Calculated properties

* B3PAsSb (P3m1): PBEsol mean atomic volume 14 Å³/atom
* BaSrPtSi (R3m): r²SCAN DOS within ~0.2 eV of EF 0.734 states/eV per atom, Fermi-surface average of vF 3.271 10⁵ m/s, free-carrier plasma energy averaged over all directions 2.673 eV, ħω_p,ab 3.219 eV, direction-averaged resistivity scaling figure of merit (ρ0λ) 35.33 10⁻¹⁶ Ω m², in-plane ρλ product 25.28 10⁻¹⁶ Ω m²
* FrLaS₂ (P6₃/mmc), lattice parameters set to FrLuS₂ values: r²SCAN mean NN distance 2.966 Å, average of the 6 shortest interatomic distances from the La site 2.822 Å
* VZn₇ (Fm-3m): PET-OMat-S (machine-learned potential) enthalpy of formation 0.0 eV/atom
* NaCl-type magnesium selenide, -4.5% uniaxial deformation along [111]: PET-OMAD-S (machine-learned potential) mean atomic volume 20 Å³/atom
* Ba₂LaNbO₆ (C2/m), +1% uniaxial deformation along [010]: PBEsol lowest optical phonon frequency at Γ (imaginary shown as negative) 55.32 cm^-1, one-third of the trace of the high-frequency dielectric tensor 4.932, n_avg (long-wavelength limit, mean over directions) 2.221
* PdSnBi2 (Cmmm): r²SCAN+SOC enthalpy of formation 0.0 eV/atom
* AlB₃As₄ (Cm): r²SCAN average distance from As to its 4 nearest neighbors 2.183 Å
* BaCa₈As₆ (R-3): PBEsol C13 30.32 GPa, C33 36.55 GPa, C44 31.43 GPa, VRH Poisson's ratio 0.284, vL (polycrystal) 4.293 km s⁻¹, polycrystalline transverse sound velocity 2.358 km s⁻¹
* LaRuSi3 (I4mm): HSE06 (remark: without LO-TO splitting) top zone-centre optical mode 392 cm^-1
* K₃TaSeTe₃ (R3m): MACE-MPA-0 (machine-learned potential) mean atomic volume 40 Å³/atom
* NbPdZn₂ (P4/mmm): HSE06 mean atomic volume 15 Å³/atom
* manganese thiochromite (MnCr₂S₄) (P-1): r²SCAN (remark: doubtful) mean atomic volume 18 Å³/atom; vs lab value: MnCr2S4 (Fd-3m): volume 18.45 Å³/atom (diffraction)
* GdGeO (C2/m): r²SCAN enthalpy of formation -2.3 eV/atom
* Zr3Al3Si2C4 (P-3m1): HSE06 lowest optical phonon frequency at Γ (imaginary shown as negative) 10.17 cm^-1
* CaO2 (Immm): r²SCAN mean atomic volume 13 Å³/atom
* L21 TaCo₂Al, -1.5% uniaxial deformation along [110]: r²SCAN lowest optical phonon frequency at Γ (imaginary shown as negative) 202.6 cm^-1
* ordered Zr₀.₅Ti₀.₅Te₂ (P2/m), -3% axial strain along [001] at fixed cross-section: rVV10 calculated band gap 0.0 eV
* Y₂LuAlO₆ (R-3): HSE06+BSE refractive index at 589 nm including excitonic effects 2.084
* Sc₃Al₂GaN₆ (P3m1): r²SCAN (remark: without LO-TO splitting) top zone-centre optical mode 797 cm^-1
* niobium metal (Nb), +0.75% uniaxial deformation along [001]: GFN1-xTB (tight binding) strain energy 0.403 meV per atom, applied uniaxial stress (σ > 0 for tension) 0.642 GPa
* BaLu₂Se₃ (P-3m1): optB88-vdW bulk modulus B0 65 GPa
* NaCaP (P-62m): SCAN (remark: doubtful: it includes the strain energy of another functional's geometry) enthalpy of formation -1.0 eV/atom
* AgAuAl₂O₄ (P-6m2), +1% uniaxial deformation along [0001]: r²SCAN a 2.884 Å, c 12.37 Å, theoretical density 7.882 g/cm3, mean NN distance 1.973 Å, smallest first-neighbour distance of silver 2.130 Å, distance from silver to the furthest atom in its first coordination sphere 2.130 Å
* MgNbCu₄ (F-43m): r²SCAN+SOC calculated band gap 0.0 eV
* GaBiTe₂ (C2/m): LDA mean atomic volume 29 Å³/atom
* BaFe₂PAs (Fmm2): r²SCAN-L calculated band gap 0.0 eV
* KNaCu₂Se₂ (P-3m1): PBEsol Hill shear modulus 24.27 GPa, VRH Young's modulus 61.08 GPa, C11 119.2 GPa, C12 49.37 GPa, C13 15.98 GPa, C33 42.37 GPa
* Na₃TeO₄Cl (P-43m): MACE-MPA-0 (machine-learned potential) enthalpy of formation -1.6 eV/atom
* LuSc₂S₄ (C2/m): HSE06 mean atomic volume 21 Å³/atom
* Ta2ZrWC3 (R3m): PBEsol (remark: without LO-TO splitting) top zone-centre optical mode 680 cm^-1
* CaBi₂S₄ (R-3m): r²SCAN+rVV10+SOC mean atomic volume 25 Å³/atom